Calculations on AgCo<sub>2</sub>Pd in P-6m2, hexagonal (1 + 1 superlattice) with DFT (PBEsol) yield an atomic volume of 13.4 Å³/atom. With rev-vdW-DF2, we obtain for an isolated sheet of GaS (two layers, parallel, S over S) an electron affinity (EA) of 4.04 eV. Calculations on O<sub>4</sub>TiV in Pnc2, orthorhombic with WC yield a near-Fermi-level density of states (DOS, window half-width ≈ 0.4 eV) of 0.423 states/eV per atom, a spin polarization ratio near the Fermi energy of 94.68 % and a max. atomic spin moment m<sub>s</sub> of 0.756 μB. Calculations on orthorhombic KNbO<sub>3</sub> with HSE06@PBE yield a calculated band-gap energy of 4.02 eV. With DFT (PBE), we obtain for TaNb3BiAsP2 in Pmm2 (1 + 1 superlattice) a near-Fermi-level density of states (DOS, window half-width ≈ 0.4 eV) of 0.385 states/eV per atom. With DFT-LDA, we obtain for Ti2AlC MAX phase in P63/mmc a near-Fermi-level density of states (DOS, window half-width ≈ 0.4 eV) of 0.414 states/eV per atom. With revPBE+D3(BJ), we obtain for a sheet of B2S2Te (two layers, parallel, S over a deeper S) a WF of 3.60 eV. Calculations on a sheet of CdInAlS4 (two layers, turned 180°, S over S) with PBE+D3(BJ) yield a unit-cell edge length a of 3.832 Å, an average nearest-neighbor distance of 2.375 Å, a thickness t measured between outermost atomic centres of 22.73 Å and a centre-to-centre interlayer spacing of 13.23 Å. Calculations on an isolated sheet of Se<sub>2</sub>W (two layers, parallel, Se over Se) with DFT (PBE) yield an electron affinity (EA) of 3.50 eV. Measurements on Au (Fm-3m) find a band gap of 0 eV (a metal, no gap). Calculations on Au with rSCAN yield a calculated band-gap energy of 0.00 eV. Experiment gives Fe0.25Co0.25Ni0.25Pt0.25 (alloy, Fm-3m) a saturation moment per atom of 1.456 μB (50 K, isothermal magnetization curve). With revTPSS, we obtain for FeCoPtNi in Pmmm a net magnetic moment μ of 1.42 μB per atom. With r²SCAN+rVV10, we obtain for Co<sub>3</sub>Ni<sub>3</sub>Ru<sub>2</sub> in P-4m2, tetragonal (remark: doubtful: it includes the strain energy of another functional's geometry) a formation energy per atom of 0.09 eV/atom. With DFT (PBEsol), we obtain for Fe<sub>4</sub>PdRu in Cmmm, orthorhombic (1 + 1 superlattice) a near-Fermi-level density of states (DOS, window half-width ≈ 0.4 eV) of 0.963 states/eV per atom, a spin polarization ratio near the Fermi energy of -15.94 % and a max. atomic spin moment m<sub>s</sub> of 2.772 μB. Calculations on SiGeS4 in Pccm (1 + 1 superlattice) with DFT-LDA yield a formation energy per atom of -0.56 eV/atom. Calculations on BaO<sub>6</sub>SrZr<sub>2</sub> in P4/mmm, tetragonal with DFT (PBE) (remark: doubtful) yield a direction-averaged hole mass m<sub>h</sub> (harmonic mean) of 1.195 m0. With rSCAN, we obtain for a sheet of PtO2 (two layers, parallel, O over O) a calculated E<sub>g</sub>^dir of 2.308 eV. With DFT-LDA, we obtain for an isolated sheet of S<sub>2</sub>Ta (two layers, turned 180°, S over S) a near-Fermi-level density of states (DOS, window half-width ≈ 0.2 eV) of 0.757 states/eV per atom. With DFT (PBE), we obtain for Cu<sub>3</sub>Ir<sub>2</sub>Ni<sub>3</sub> in P2/m, monoclinic (1 + 1 superlattice) a density of 12.54 g/cc, an average nearest-neighbor distance of 2.521 Å, a unit-cell edge length a of 4.573 Å, a lattice constant b of 2.627 Å, a c of 8.406 Å and a lattice parameter β (conventional cell) of 99.90 deg. With DFT (PBE), we obtain for CrMo<sub>2</sub>N<sub>4</sub>Si in P-3m1, trigonal (2 + 2 superlattice) a calculated band-gap energy of 0.00 eV. Calculations on AlCu<sub>2</sub>InO<sub>4</sub> in P3m1, trigonal (1 + 1 superlattice) with DFT (PBE) yield a net magnetic moment μ of 0.08 μB per atom. Calculations on AlGaInN<sub>3</sub> in Pmm2, orthorhombic (1 + 1 superlattice) with DFT (PBE) (remark: doubtful) yield a static dielectric constant of 11.4. Calculations on CNNbTa in P3m1, trigonal with revPBE yield a near-Fermi-level density of states (DOS, window half-width ≈ 0.4 eV) of 0.497 states/eV per atom. Calculations on CHf<sub>4</sub>N<sub>3</sub> in C2/m, monoclinic with DFT (PBEsol) yield a near-Fermi-level density of states (DOS, window half-width ≈ 0.4 eV) of 0.258 states/eV per atom. Calculations on HfN<sub>2</sub>Ti in C2/m, monoclinic with r²SCAN+rVV10 yield a near-Fermi-level density of states (DOS, window half-width ≈ 0.4 eV) of 0.377 states/eV per atom.